According to r²SCAN+rVV10, Sn2VI6 [C2/m, no. 12] has a hole mass (harmonic mean over directions) of 0.868 m_e and a largest spin moment on one atom of 2.798 μB. At the LDA level, NiAs-type NbS shows a density of states within about 0.4 eV of the Fermi level of 0.585 states/eV per atom. According to r²SCAN+rVV10, GaIrCaSi [R3m, no. 160] (remark: doubtful: it includes the strain energy of another functional's geometry) has an energy of formation of -0.69 eV/atom. According to MACE-MPA-0 (machine-learned potential), Al4Au4ZrHf3 [Imm2, no. 44] has a transverse speed of sound in a polycrystal of 2.272 km/s and an elastic Debye temperature of 286.7 K. At the GGA-PBEsol level, VGaO4 [I4_1/a, no. 88] shows a static permittivity of 9.8. According to r²SCAN+D3(BJ)-ATM, HgB2Si8N8 [P-3m1, no. 164] has a density of states within about 0.4 eV of the Fermi level of 0.427 states/eV per atom. According to HSE, TbAgTe2 [P-421m] (at 1 GPa) has a net moment of 0.00 μB/atom. According to r²SCAN, Pd8MoCr [P4/m, no. 83] (remark: not the ground state; without LO-TO splitting) has a top optical phonon of 215 cm-1. According to GGA-PBEsol, Ca2RuN2 [I4/mmm] has a resistivity times mean free path, ρλ (along c) of 15.52 10⁻¹⁶ Ω m². According to HSE, Mo5Ta [Cmmm, no. 65] (pressurized to 10 GPa) has a lowest optical phonon at the zone centre (negative if imaginary) of 172.3 cm⁻¹. At the r²SCAN level, Ba2TlRbCl6 [R3, no. 146] shows an elastic Debye temperature of 119.1 K. At the r²SCAN level, OsMn2C6As6 [P-31m, no. 162] shows a density of states within about 0.4 eV of the Fermi level of 0.135 states/eV per atom, a spin polarisation near the Fermi level of 84.27 % and a largest spin moment on one atom of 4.347 μB. According to r²SCAN, TiLiTe2 [P-3m1, no. 164] has a lowest optical phonon at the zone centre (negative if imaginary) of 99.41 cm⁻¹. According to GGA-PBEsol, CuGdOSe [P4/nmm, no. 129] (uniaxially strained by +2.25% along [100]) has a lowest optical phonon at the zone centre (negative if imaginary) of 55.53 cm⁻¹. According to r²SCAN, Bi4TeSO12 [C222, no. 21] (remark: doubtful: the cell and its end members may not have kept one structure) has an energy of mixing from Bi2TeO6 and Bi2SO6 in the Ccce structure of 24.82 meV/atom. According to r²SCAN, 4H-SiC [P63mc] (+1% biaxial strain in the (10-10) plane) (remark: without LO-TO splitting) has a top optical phonon of 907 cm-1. Experiment gives unstrained SiC (3-layer polytype, F-43m) a highest zone-centre phonon of 795 cm⁻¹ (Raman).